Calculated properties

Within PBE+D3(BJ), ordered AlTe0.5Se0.25S0.25 (P3m1) (at 2 GPa) is found to have a change in volume of -5.613 %.
Within rSCAN, AsAuClGa (I212121) is found to have an electron effective mass of 0.12 electron masses.
LaMg3Si2 (P6/mmm) was studied in PBEsol, where its density equals 3.466 g/cm³, its mean distance to the nearest neighbour equals 2.840 Å, its lattice constant a equals 5.901 Å, its lattice constant c equals 4.257 Å and its mean distance from the Mg site to its 8 nearest neighbours equals 2.838 Å.
lonsdaleite (C) (P63/mmc) was studied in PBE, where its volume equals 6 Å³ per atom. Experimentally, it has a volume of 5.56 Å³/atom (diffraction).
Within PBE, CaCN2 (R-3m) (+2.4% uniaxial strain along [11-20], other dimensions held) is found to have a calculated band gap of 3.5 eV.
NaCu3F7 (C2/c) (-1.5% biaxial strain in the (010) plane) was studied in PBE (remark: doubtful), where its lattice constant a equals 12.12 Å, its lattice constant b equals 7.611 Å, its lattice constant c equals 6.931 Å, its density equals 4.154 g/cm³, its mean distance to the nearest neighbour equals 1.953 Å and its shortest distance from F to its first shell of neighbours equals 1.899 Å. As measured, NaCu3F7 (C2/c) has a = 12.124, b = 7.344, c = 6.924 Å (diffraction structure refinement, on the paper's own axes).
Within HSE06@PBE, GaAl3N4 (P-43m) (+0.8% biaxial strain in the (001) plane) is found to have a calculated band gap of 4.6 eV. Measurements on Al0.75Ga0.25N (alloy, wurtzite, P63mc) find a band gap of 5.25 eV (film, 300 K, deep-UV photoluminescence).
Within SevenNet-l3i5 (machine-learned potential), CdMnSeTe (Cm) is found to have a lowest optical phonon at the zone centre (negative if imaginary) of 27.24 cm⁻¹.
Within RPBE, BC8 Si is found to have a volume of 19 Å³ per atom. Measurements on it find a volume of 18.26 Å³/atom (diffraction).
Within PBEsol, AlGaInSb3 (P3m1) (+1.5% uniaxial strain along [1-100]) is found to have a mean transverse strain of -0.397 %.
Within r2SCAN, AgAl3Cu2 (Fmm2) is found to have a density of 5.932 g/cm³, a mean distance to the nearest neighbour of 2.503 Å, a lattice constant a of 4.727 Å, a lattice constant b of 8.898 Å, a lattice constant c of 8.411 Å and a mean distance from the Ag site to its 13 nearest neighbours of 2.884 Å.
N3NbTaV (Pm) was studied in MACE-MPA-0 (machine-learned potential), where its lowest optical phonon at the zone centre (negative if imaginary) equals 102.3 cm⁻¹.
B2 TiRu (Pm-3m) (+3% uniaxial strain along [001]) was studied in LDA (remark: without LO-TO splitting), where its highest zone-center phonon equals 223 cm⁻¹.
Within r2SCAN, N5Sc4Y (R-3m) is found to have a calculated smallest direct gap of 1.126 eV.
Within PBEsol, Cu2PbS4Zr (Pm) is found to have a formation energy of -0.8 eV per atom.
Within GFN1-xTB (tight binding), ordered Ge0.2Si0.8C (I-4) is found to have a volume of 11 Å³ per atom.
Within PBEsol, awaruite (FeNi3) is found to have an elastic Debye temperature of 521.8 K. When FeNi3 (phase not stated) is measured, the Debye temperature is 400 K (calorimetric, approximate value, specific heat).
Nb2W2Se7Te (Cm) (+3% biaxial strain in the (100) plane) was studied in LDA (remark: doubtful), where its density of states within about 0.4 eV of the Fermi level equals 0.459 states/eV per atom.
Within HSE06@PBE, ordered Zn0.5Cd0.5Ge0.5Si0.5O3 (R3) (+3% uniaxial strain along [0001], other dimensions held) is found to have a calculated band gap of 4.0 eV.
Within HSE06@PBE, AgAsClIn (I212121) (-1% biaxial strain in the (001) plane) (remark: doubtful: the step to a band edge, which was taken from another method's bands, may not hold here) is found to have a calculated band gap of 0.9 eV.
γ-HTi (P42/mmc) was studied in PET-OMat-S (machine-learned potential), where its volume equals 10 Å³ per atom.
Hf2WTiO8 (Cmm2) (-2.4% uniaxial strain along [001]) was studied in PBEsol, where its magnetic moment equals 0.2 μB per atom.
Within SCAN, sinoite (N2OSi2) is found to have a hole mass (harmonic mean over directions) of 2.362 m_e.
AsIn3P2 (P63mc) was studied in GFN1-xTB (tight binding) (remark: without LO-TO splitting), where its highest zone-center phonon equals 349 cm⁻¹.